Computed values

| compound | space group | system | theory | remark | result | experiment |
|---|---|---|---|---|---|---|
| MgMn2GeO6 | R3 | - | DFT (PBEsol) | not the ground state | largest atomic spin magnetic moment 4.152 Bohr magnetons | - |
| FeGe2F6 | P-1 | -3% biaxial strain in the (001) plane | SCAN+rVV10 | - | largest atomic spin magnetic moment 3.711 Bohr magnetons | - |
| CuTa2O6 (copper(II) tantalate) | P4_2/mnm | - | HLE17 | - | largest atomic spin magnetic moment 0.592 Bohr magnetons | - |
| Ti5Co4Al | P4/mmm | - | r2SCAN meta-GGA | - | largest atomic spin magnetic moment 1.225 Bohr magnetons | - |
| NiCO5 | P1 | spins parallel | DFT-LDA | - | largest atomic spin magnetic moment 0.825 Bohr magnetons | - |
| Mn3GeTe4 | I-42m | - | HSE06 hybrid DFT | not the ground state | largest atomic spin magnetic moment 4.683 Bohr magnetons | - |
| U2N2Te | I4/mmm | +5.4% shear strain between [100] and [001] | HSE06 hybrid DFT | - | largest atomic spin magnetic moment 1.532 Bohr magnetons | - |
| LiLa2RuO6 | C2/m | - | HSE06 hybrid DFT | - | largest atomic spin magnetic moment 2.116 Bohr magnetons | LiLa2RuO6 (P21/c): ordered moment 2.2 μB (for Ru, give or take 0.2, by neutron diffraction) |
| Cr4PdAlS8 | F-43m | spins up-up-down-down | DFT-LDA | - | largest atomic spin magnetic moment 2.317 Bohr magnetons; E − E(FM start) 35.83 meV per Cr atom | - |
| BaFeS2O8 | P-3m1 | - | r2SCAN0 | - | largest atomic spin magnetic moment 3.677 Bohr magnetons | - |
| Pb2MnZnO2SeS | P3m1 | - | HSE06 hybrid DFT | - | largest atomic spin magnetic moment 4.475 Bohr magnetons | - |
| NaAc2RuSe6 | Fm-3m | - | HSE12s | not the ground state | largest atomic spin magnetic moment 1.944 Bohr magnetons | - |